DFT results

NaBiS$_{2}$ (R$\bar{3}$m) (+2% uniaxial strain along [11-20]) was studied in r2SCAN, where its cell volume per atom equals 24 Å³/atom.

In$_{2}$GaAlO$_{6}$ (R3) was studied in PBE, where its cell volume per atom equals 11 Å³/atom.

HfGeTi$_{2}$O$_{8}$ (P2) (+2.4% biaxial strain in the (001) plane) was studied in CHGNet 0.3.0+D3(BJ) (machine-learned potential), where its cell volume per atom equals 12 Å³/atom.

Within PBE+U, MgEuLaCu$_{11}$ (Pmc2$_{1}$) is found to have a cell volume per atom of 16 Å³/atom.

In$_{3}$Au$_{5}$S$_{4}$ (C2/m) was studied in PBE, where its cell volume per atom equals 26 Å³/atom.

Within SCAN, MgW (Cmmm) (-0.75% biaxial strain in the (001) plane) is found to have a cell volume per atom of 16 Å³/atom. Experimentally, unstrained MgW (P2/c) has a volume of 32.58 Å³/atom (diffraction).

Within EAM (force field), TiMo$_{6}$ (Fmmm) (-1.6% biaxial strain in the (010) plane) is found to have a cell volume per atom of 16 Å³/atom.

V$_{2}$SiN$_{2}$S$_{2}$ (P$\bar{6}$m2) (-1.6% biaxial strain in the (0001) plane) was studied in PBEsol, where its cell volume per atom equals 11 Å³/atom.

GaP (R-3m) (-1% biaxial strain in the (11-20) plane) was studied in r2SCAN, where its cell volume per atom equals 20 Å³/atom. Experimentally, unstrained GaP (F-43m) has a volume of 20.24 Å³/atom (diffraction).

YCrO$_{3}$ (R$\bar{3}$c) was studied in SevenNet-0 (machine-learned potential), where its cell volume per atom equals 11 Å³/atom.

SnGeO$_{2}$ (Cm) was studied in vdW-DF-cx, where its cell volume per atom equals 16 Å³/atom.

RhPtNi$_{3}$Al$_{10}$ (Pm) was studied in PBEsol, where its cell volume per atom equals 16 Å³/atom.

Within PBEsol, K$_{2}$CuSbI$_{6}$ (Fm$\bar{3}$m) is found to have a cell volume per atom of 38 Å³/atom.

Within AM05, WN (P63/mmc) is found to have a cell volume per atom of 10 Å³/atom. Experimentally, WN (P-6m2) has a volume of 10.23 Å³/atom (diffraction).

Within PBEsol, Hf$_{2}$SnSiO$_{8}$ (Pmmm) is found to have a cell volume per atom of 11 Å³/atom.

Within GFN1-xTB (tight binding), MoSSe (P$\bar{6}$m2) (-2.4% biaxial strain in the (0001) plane) (remark: doubtful: it relaxed to a cell whose proportions differ from the given one's by over 8%) is found to have a cell volume per atom of 18 Å³/atom.

Within PBEsol, Mg$_{2}$SnGeO$_{6}$ (R3) is found to have a cell volume per atom of 11 Å³/atom.

LaIrGe (I4$_{1}$md) was studied in r2SCAN+SOC, where its cell volume per atom equals 23 Å³/atom.

Within MACE-MPA-0 (machine-learned potential), Sn$_{2}$Ge$_{3}$Te$_{5}$ (C2/m) is found to have a cell volume per atom of 29 Å³/atom.

MnZnSe$_{2}$ (P$\bar{3}$m1) was studied in optB88-vdW, where its cell volume per atom equals 20 Å³/atom.

BaLaBiH$_{8}$ (C2) was studied in PBEsol, where its cell volume per atom equals 14 Å³/atom.

Within r2SCAN+D4, Cd$_{3}$H$_{4}$O$_{5}$ (P$\bar{3}$m1) is found to have a cell volume per atom of 11 Å³/atom.

Within PBE, In$_{2}$TeO (R$\bar{3}$m) is found to have a cell volume per atom of 22 Å³/atom.

Within PBE, K$_{2}$TaNbO$_{6}$ (P4/mmm) is found to have a cell volume per atom of 13 Å³/atom.